Calculated properties

At the PBEsol level, Pd substituting for Pt (site 1 of 2) in Pt4Au3 (R-3m) (6.25% Pd) shows a density of states N(E) averaged over approximately EF ± 0.4 eV of 0.962 states/eV per atom. According to PBEsol, the (010) surface of Ba2Se3 (Cmc21) (8.8 Å film) has a surface energy γ of 0.26 J/m2. At the r2SCAN level, β-Sr2GeN2 shows a volume per atom of 18.8 A^3/atom. Experimentally, Sr2GeN2 (P42/mbc) has a volume of 18.74 Å³/atom (diffraction). According to PBEsol, Sr4Cd2BiSb3 (Cm) has an electron effective mass m* of 0.07 m₀. According to LDA, Va_{Y}^0 (site 2 of 2) in YNiB4 (I4/mmm) (supercell size: 24 atoms) has a density of states N(E) averaged over approximately EF ± 0.4 eV of 0.262 states/eV per atom. According to r²SCAN+D3(BJ), Fe_{Hg} in cinnabar (HgS) (P3221) (substitution level 1/12) has a unit cell dimension c of 9.491 Å, a mean distance between the dopant and its 2 nearest neighbours of 2.329 Å and a lattice volume change on a per-atom basis of -3.363 %. According to r2SCAN, TiTa2W3 (P4/mmm) has a density of states N(E) averaged over approximately EF ± 0.4 eV of 1.027 states/eV per atom. At the r2SCAN level, the (001) facet of IrBiO4 (P21/c) (7.3 Å thick layer) shows an E_vac − EF of 5.34 eV. At the PBEsol level, the (110) facet of Sn2SSe2Te (Imm2) (16.3 Å thick layer) shows a density of states N(E) averaged over approximately EF ± 0.2 eV of 0.226 states/eV per atom. At the PBEsol level, the (100) facet of anti-Ruddlesden-Popper Na4OI2 (11.6 Å thick layer) shows a surface energy γ of 0.28 J/m2. At the r2SCAN level, Va_{Nb}^0 (8-fold site) in Nb8V (I4/mmm) (vanadium-rich, 27 atoms/cell) shows a formation enthalpy of 2.73 eV. According to PBEsol, ScNi2P2 (I4/mmm) has a density of states N(E) averaged over approximately EF ± 0.4 eV of 0.345 states/eV per atom. At the r²SCAN-L level, Ti7Mn2 (C2/m) (remark: doubtful: it includes the strain energy of another functional's geometry) shows a heat of formation of -0.13 eV atom⁻¹. At the LDA level, MnCoPtGa (F-43m) shows a density of states N(E) averaged over approximately EF ± 0.2 eV of 0.375 states/eV per atom, a mean Fermi velocity ⟨vF⟩ of 5.046 10⁵ m/s, a degree of spin polarisation around EF of 18.18 % and a largest local spin magnetic moment μ_spin of 3.411 Bohr magnetons. According to r2SCAN, TaW5Mo6 (Immm) has a density of states N(E) averaged over approximately EF ± 0.4 eV of 0.454 states/eV per atom. At the r²SCAN+rVV10 level, Cl_{O} in NiC4N2H8O4 (C2/m) (substitution level 1/8) shows an energy of substitution of 3.07 eV.